First-principles data

Calculations on BeGa2Se4 in No. 121 with r²SCAN yield an electron DOS mass of 0.22 m₀, a m*e along the lightest axis of 0.17 m₀, an electron effective mass in the heaviest direction of 0.27 m₀, an energy separation to the next conduction band at the CBM of 1.24 eV, a valence-band DOS effective mass of 1.64 m₀ and a hole effective mass in the lightest direction of 0.70 m₀.
Calculations on cubic strontium titanium oxide with r²SCAN yield an electron DOS mass of 2.33 m₀, a m*e along the lightest axis of 0.69 m₀, an electron effective mass in the heaviest direction of 0.69 m₀, an energy separation to the next conduction band at the CBM of 0.00 eV, a valence-band DOS effective mass of 5.22 m₀ and a hole effective mass in the lightest direction of 1.84 m₀. Measurements on it find an electron mass of 1.8 mₑ (roughly, a density-of-states mass, at light doping, below 9 K, from the electronic specific heat, on Nb-doped single crystals).
With r2SCAN+rVV10, we obtain for Ga2GeS4 in No. 164 an electron DOS mass of 0.60 m₀, a m*e along the lightest axis of 0.31 m₀, an electron effective mass in the heaviest direction of 0.45 m₀, an energy separation to the next conduction band at the CBM of 0.35 eV, a valence-band DOS effective mass of 7.24 m₀ and a hole effective mass in the lightest direction of 0.98 m₀.
With r²SCAN, we obtain for AgCsO2 in No. 63 an electron DOS mass of 7.81 m₀, a m*e along the lightest axis of 0.85 m₀, an energy separation to the next conduction band at the CBM of 0.04 eV, a valence-band DOS effective mass of 7.17 m₀, a hole effective mass in the lightest direction of 1.30 m₀ and a highest hole effective mass in any crystal direction of 8.82 m₀.
Calculations on AlReSi in No. 129 with r2SCAN+rVV10 yield an electron DOS mass of 1.58 m₀, a m*e along the lightest axis of 0.32 m₀, an electron effective mass in the heaviest direction of 0.76 m₀, an energy separation to the next conduction band at the CBM of 1.89 eV, a valence-band DOS effective mass of 0.96 m₀ and a hole effective mass in the lightest direction of 0.25 m₀.
With r²SCAN, we obtain for Ruddlesden–Popper Li2Nb2O7Sr in No. 139 an electron DOS mass of 1.23 m₀, a m*e along the lightest axis of 0.31 m₀, an energy separation to the next conduction band at the CBM of 0.09 eV, a valence-band DOS effective mass of 4.21 m₀, a hole effective mass in the lightest direction of 2.32 m₀ and a highest hole effective mass in any crystal direction of 6.48 m₀.
With r2SCAN+rVV10, we obtain for CuP3Si2 in No. 36 an electron DOS mass of 1.21 m₀, a m*e along the lightest axis of 0.37 m₀, an electron effective mass in the heaviest direction of 0.40 m₀, an energy separation to the next conduction band at the CBM of 0.04 eV, a valence-band DOS effective mass of 1.08 m₀ and a hole effective mass in the lightest direction of 0.42 m₀.
Calculations on magnesium indium telluride in No. 82 with r2SCAN+rVV10 yield an electron DOS mass of 0.20 m₀, a m*e along the lightest axis of 0.19 m₀, an electron effective mass in the heaviest direction of 0.28 m₀, an energy separation to the next conduction band at the CBM of 0.45 eV, a valence-band DOS effective mass of 1.93 m₀ and a hole effective mass in the lightest direction of 0.72 m₀.
With r2SCAN+rVV10, we obtain for OPb4Se3 in No. 11 an electron DOS mass of 0.86 m₀, a m*e along the lightest axis of 0.20 m₀, an electron effective mass in the heaviest direction of 8.28 m₀, an energy separation to the next conduction band at the CBM of 0.09 eV, a valence-band DOS effective mass of 0.51 m₀ and a hole effective mass in the lightest direction of 0.12 m₀.
Calculations on ZnGeSbP in P2221 with r2SCAN+rVV10 yield an electron DOS mass of 0.78 m₀, a m*e along the lightest axis of 0.25 m₀, an electron effective mass in the heaviest direction of 0.34 m₀, an energy separation to the next conduction band at the CBM of 0.01 eV, a valence-band DOS effective mass of 0.74 m₀ and a hole effective mass in the lightest direction of 0.32 m₀.
With r2SCAN+rVV10, we obtain for BaAg2GeSe4 in I222 an electron DOS mass of 0.44 m₀, a m*e along the lightest axis of 0.37 m₀, an electron effective mass in the heaviest direction of 0.53 m₀, an energy separation to the next conduction band at the CBM of 2.07 eV, a valence-band DOS effective mass of 0.38 m₀ and a hole effective mass in the lightest direction of 0.32 m₀.
Calculations on LiGe2As3 in Cc with r2SCAN+D4 yield an electron DOS mass of 0.37 m₀, a minimum interband spacing to the next-higher band over near-edge electron states of 0.62 eV, a m*e along the lightest axis of 0.15 m₀, an electron effective mass in the heaviest direction of 0.31 m₀, an energy separation to the next conduction band at the CBM of 0.74 eV and a valence-band DOS effective mass of 0.52 m₀.
With r²SCAN, we obtain for galenobismutite (Bi2PbS4) an electron DOS mass of 0.96 m₀, a m*e along the lightest axis of 0.26 m₀, an electron effective mass in the heaviest direction of 2.07 m₀, an energy separation to the next conduction band at the CBM of 0.30 eV, a valence-band DOS effective mass of 0.88 m₀ and a hole effective mass in the lightest direction of 0.32 m₀.
With r2SCAN+rVV10, we obtain for chromium thiobromide in No. 59 an electron DOS mass of 3.46 m₀, a m*e along the lightest axis of 0.23 m₀, an electron effective mass in the heaviest direction of 33.42 m₀, an energy separation to the next conduction band at the CBM of 0.00 eV, a valence-band DOS effective mass of 0.87 m₀ and a hole effective mass in the lightest direction of 0.50 m₀.
With r2SCAN+rVV10, we obtain for silver chromium disulfide in No. 160 an electron DOS mass of 2.60 m₀, a m*e along the lightest axis of 0.66 m₀, an electron effective mass in the heaviest direction of 0.87 m₀, an energy separation to the next conduction band at the CBM of 0.60 eV, a valence-band DOS effective mass of 2.79 m₀ and a hole effective mass in the lightest direction of 1.44 m₀.
Calculations on bismuth disulfide in No. 12 with r2SCAN+D4 yield an electron DOS mass of 0.962 m₀, a m*e along the lightest axis of 0.339 m₀, an electron effective mass in the heaviest direction of 1.793 m₀, an energy separation to the next conduction band at the CBM of 0.77 eV, a valence-band DOS effective mass of 1.024 m₀ and a hole effective mass in the lightest direction of 0.27 m₀.